First-principles data

1. strontium manganite [C222_1]: AM05 (remark: not the ground state) largest spin moment on one atom 2.346 μB [experiment: ordered moment 2.27 μB (4-layer polytype, for Mn, neutron powder diffraction)]
2. SrMn4O9 (strontium manganese oxide) [Pmmn]: PBE+U largest spin moment on one atom 3.220 μB